AgBSe2 (space group C2/m, no. 12) was studied in r2SCAN, where its atomic volume equals 20 Å³ per atom.

Ag2Cu (space group I4/mmm) was studied in HSE12s, where its wavenumber of the lowest-lying optical phonon at the Brillouin zone centre (negative if imaginary) equals 86.89 cm⁻¹.

NiPt2Fe (space group P4/mmm, no. 123) (-2.25% [001] uniaxial strain) was studied in HSE06, where its average DOS within approximately ±0.2 eV of the Fermi level equals 0.258 states/eV per atom, its spin polarization around the Fermi energy equals -42.90 %, its maximum local spin moment equals 3.747 μ_B, its energy difference ΔE with respect to the unstrained lattice equals 4.629 meV/atom and its stress along the uniaxial loading direction (positive for tension) equals -4.708 GPa.

Within PBEsol, Zr2N2Se (space group P6_3/mmc, no. 194) (at p = 8 GPa) is found to have an atomic volume of 14 Å³ per atom.

Within HSE06+D3, Al2Se2ClBr (space group Cm) is found to have a mean distance d_avg of the 3 nearest atoms from the Se site of 2.432 Å.

ZnLiCsS2 (space group C2/c, no. 15) was studied in HSE06, where its m_e* equals 0.29 m_e.

Co3SiAl2 (space group P4/mmm, no. 123) was studied in r2SCAN, where its atomic volume equals 11 Å³ per atom.

Within r2SCAN+rVV10, ZnFe2Ti3 (space group P4/mmm, no. 123) is found to have an average DOS within approximately ±0.2 eV of the Fermi level of 0.344 states/eV per atom.

ordered BiPTe2I1.5Br0.5 (space group Cm, no. 8) was studied in rVV10 (remark: doubtful), where its m_e* equals 0.29 m_e.

Within LAK, Hf4CN3 (space group Pmmm, no. 47) is found to have a theoretical electronic band gap of 0.0 eV.

Within PBEsol, RbCaH2F (space group P4/mmm) is found to have a m_e* of 0.47 m_e.

Within LDA, rhombohedral Sb (space group R-3m, no. 166) is found to have an atomic volume of 30 Å³ per atom. In the lab, Sb (R-3m) shows a volume of 30.14 Å³/atom (diffraction).

Within GW (G0W0 from HSE06), ordered CsSnBr0.5Cl2.5 (space group Cm, no. 8) is found to have a theoretical electronic band gap of 4.6 eV.

ordered Ga0.625Al0.375P (space group P3m1, no. 156) was studied in PET-OMat-S (machine-learned potential), where its VRH shear modulus G equals 47.28 GPa, its Hill-averaged Young's modulus equals 118.2 GPa, its C11 equals 147.1 GPa, its C12 equals 53.89 GPa, its C13 equals 33.56 GPa and its C33 equals 173.0 GPa.

Within r2SCAN+SOC, SnHgS2 (space group P3m1) (+0.5% uniaxial strain along [11-20]) (remark: doubtful: it relaxed to a cell whose proportions differ from the given one's by over 8%) is found to have an atomic volume of 28 Å³ per atom.

TcRbF6 (space group Fm-3m, no. 225) was studied in PBEsol, where its wavenumber of the lowest-lying optical phonon at the Brillouin zone centre (negative if imaginary) equals 13.82 cm⁻¹.

Mg4ZnO5 (space group I4/m) was studied in HSE06, where its theoretical E_g (direct) equals 5.731 eV.

Within rVV10, PtZr2S4Se2 (space group P3m1, no. 156) is found to have a bulk elastic modulus of 41 GPa.

Within EAM (force field), PbAl3 (space group Pm-3m, no. 221) is found to have a VRH shear modulus G of 7.30 GPa, a Hill-averaged Young's modulus of 20.97 GPa, a highest zone-center phonon frequency of the computed cell of 182.5 cm⁻¹, a VRH Poisson's ratio of 0.437, a longitudinal sound speed in the polycrystalline material of 3.428 km s⁻¹ and an isotropic aggregate V_S of 1.146 km s⁻¹.

Pb2MgS3 (space group Immm, no. 71) was studied in PBEsol, where its E_f equals -0.8 eV atom⁻¹.

Within PBEsol, In3PtBa (space group I4mm, no. 107) is found to have an average DOS within approximately ±0.2 eV of the Fermi level of 0.504 states/eV per atom.

rock-salt BP was studied in r2SCAN, where its ρ_calc equals 3.442 g/cm³, its ⟨d_NN⟩ equals 2.160 Å, its unit cell dimension a equals 4.320 Å and its shortest interatomic distance involving B equals 2.160 Å. In experiments on BP (sphalerite, F-43m), the density is 2.9 g/cm³ (low-temperature form).

Within HSE06, ordered AlAs0.5Sb0.5 (space group R-3m, no. 166) is found to have a theoretical electronic band gap of 0.0 eV.

ordered InSe0.25S0.75 (space group Cm, no. 8) (-1% equibiaxial strain in (100)) was studied in rVV10 (remark: without LO-TO splitting), where its highest Γ-point phonon frequency equals 289 cm⁻¹.